compound  space group  system  measured  method  remark  result
ZrNiF6  Fm-3m  (001) in-plane biaxial strain of +1.5%, no out-of-plane cell relaxation  -  HSE06  -  lowest optical phonon at the zone centre (negative if imaginary) 55.41 cm⁻¹
MgMoO4  Cmcm  -  MgMoO4 (C2/m): formation enthalpy -329.9 kcal/mol (298 K)  SCAN  -  energy of formation -2.54 eV per atom
Ca3SiO  Imma  biaxially strained by +1% in the (001) plane  unstrained Ca3SiO (Imma): band gap 0.87 eV (powder, diffuse reflectance)  SCAN0  -  calculated band gap 1.28 eV
MnNa2O2  P-3m1  -  -  PBEsol  -  volume 14.2 Å³ per atom
Zr2CS MAX phase  P63/mmc  +1.5% biaxial strain in the (10-10) plane  unstrained Zr2CS (P63/mmc): volume 15.12 Å³/atom (diffraction)  r²SCAN  -  volume 15.8 Å³ per atom
NaH2N  P-421m  biaxially strained by -0.5% in the (001) plane  -  r²SCAN+D3(BJ)  -  calculated band gap 3.26 eV
LaAl2Si2  P-3m1  -  -  sX-LDA  -  calculated band gap 0.00 eV
Zn2SiGeN4  Pc  -  -  vdW-DF3-opt1  doubtful: it includes the strain energy of another functional's geometry  energy of formation -0.65 eV per atom
wurtzite beryllium oxide  P63mc  pressurized to 4 GPa  BeO (wurtzite, P63mc) at ambient pressure: band gap 10.6 eV  HSE06  -  calculated smallest direct gap 9.724 eV
Al3GaN4  P-43m  pressurized to 10 GPa  Al0.75Ga0.25N (alloy, wurtzite, P63mc): band gap 5.25 eV (film, 300 K, deep-UV photoluminescence)  GLLB-SC  -  calculated smallest direct gap 5.942 eV
SrAu2In5  C2/m  -  -  MACE-MPA-0 (machine-learned potential)  -  bulk modulus 47 GPa
Cu3O  P6322  lattice fixed to that of Cu3N  -  HSE06  -  lowest optical phonon at the zone centre (negative if imaginary) -108.7 cm⁻¹
ZrSi2C3  Pmm2  -  -  PBEsol  -  lowest optical phonon at the zone centre (negative if imaginary) 89.60 cm⁻¹
AlZnIrTi  F-43m  uniaxial strain ∥ [111]: -1%  -  MS0  -  calculated band gap 0.27 eV
Zn6SeTe5  Pmm2  -  -  r²SCAN+rVV10  -  mean electron mass 0.12 electron masses
Sr3PBr3  Pm-3m  -  -  GLLB-SC  -  mean electron mass 0.47 electron masses
NbW2TiC4  Pmm2  -  -  HSE06  -  volume 10.3 Å³ per atom
Ga3InFe2Mn2  Fmmm  -  -  SevenNet-l3i5 (machine-learned potential)  not the ground state  volume 14.1 Å³ per atom
Ag2Ca3Si  P4/mmm  lattice fixed to that of Ca3Ag2Ga  -  PBEsol  -  density of states within about 0.2 eV of the Fermi level 0.488 states/eV per atom; Drude plasma energy (mean over directions) 5.328 eV; Drude plasma energy (in the basal plane) 5.838 eV; Drude plasma energy (along c) 4.122 eV; resistivity times mean free path, ρλ (mean over directions) 13.29 10⁻¹⁶ Ω m²; resistivity times mean free path, ρλ (in the basal plane) 10.72 10⁻¹⁶ Ω m²
HgCd2S2Se  Imm2  -  -  PBEsol  doubtful: two programs disagree under PBEsol  mean lattice thermal conductivity at 300 K 2.242 W/(m K); mean lattice thermal conductivity at 300 K with a single isotope of each element 2.264 W/(m K)
ZnGeN2 (zinc germanium nitride)  R3m  -  -  r²SCAN  -  lattice constant a 3.179 Å; lattice constant c 15.81 Å; density 5.977 g/cm³; mean distance to the nearest neighbour 1.869 Å
PbBaF4  P4/mmm  -  -  SevenNet-l3i5 (machine-learned potential)  -  volume 19.3 Å³ per atom
Ba2NF  R-3m  +0.8% biaxial strain in the (0001) plane  -  r²SCAN  -  strain normal to the (0001) plane -0.781 %
V (vanadium)  Fddd  -  V (Im-3m): volume 13.83 Å³/atom (diffraction)  PBEsol  -  volume 13.1 Å³ per atom